r2SCAN+rVV10 run on ThSi in Pnma finished: lattice parameter a = 7.974 Å, unit-cell parameter b = 4.109 Å, lattice parameter c = 5.900 Å [measured: a = 7.88, b = 4.15, c = 5.89 Å (diffraction, on the paper's own axes)]
r2SCAN+D4 run on Sr2ZnSn2OS6 in P-421m finished: lattice parameter a = 9.660 Å, lattice parameter c = 6.339 Å [measured: a = 9.664, c = 6.33 Å (tetragonal)]
revPBE+D3 run on LiSrAl3N4 in P-1 finished: lattice parameter a = 5.799 Å, unit-cell parameter b = 7.425 Å, lattice parameter c = 9.867 Å, angle between the b and c axes = 83.43 deg, angle between the a and c axes = 76.76 deg, unit cell angle ∠(a, b) = 79.53 deg
DFT-r2SCAN run on IrS2 (iridium disulfide) in Pnma finished: lattice parameter a = 19.947 Å, unit-cell parameter b = 3.580 Å, lattice parameter c = 5.655 Å [measured: a = 19.791, b = 3.567, c = 5.624 Å (diffraction, on the paper's own axes)]
revPBE run on AuCu3-type TmIn3 finished: lattice parameter a = 4.666 Å [measured: a = 4.561 Å (ordered Cu3Au type)]
PBE+D3 run on Li2Mo2O5(SeO3)2 in Pmn21 finished: lattice parameter a = 8.307 Å, unit-cell parameter b = 16.701 Å, lattice parameter c = 19.273 Å
revTPSS run on orthorhombic barium iodide finished: lattice parameter a = 8.916 Å, unit-cell parameter b = 5.320 Å, lattice parameter c = 10.729 Å [measured: a = 8.922, b = 5.304, c = 10.695 Å (quoted from Brackett et al., on the paper's own axes)]
B3LYP run on Ca5(BO3)3F in Cm finished: lattice parameter a = 8.183 Å, unit-cell parameter b = 16.208 Å, lattice parameter c = 3.566 Å, angle between the a and c axes = 100.78 deg [measured: a = 8.129, b = 16.051, c = 3.539 Å (diffraction structure determination, on the paper's own axes)]
r2SCAN+D3 run on LaCu2 in P6/mmm finished: lattice parameter a = 4.279 Å, lattice parameter c = 3.806 Å [measured: a = 4.346, c = 3.807 Å (AlB2 type, X-ray powder diffraction)]
r2SCAN0 run on zinc blende beryllium selenide in F-43m finished: lattice parameter a = 5.146 Å [measured: a = 5.137 Å]
revTPSS run on cerussite (lead carbonate) finished: lattice parameter a = 6.136 Å, unit-cell parameter b = 5.186 Å, lattice parameter c = 8.549 Å [measured: a = 5.182, b = 8.495, c = 6.144 Å (aragonite type, single crystal, 300 K, Pmcn setting, single-crystal XRD, on the paper's own axes)]
DFT-HSE06 run on delta-vanadium nitride finished: lattice parameter a = 4.182 Å [measured: a = 4.14 Å (cF8)]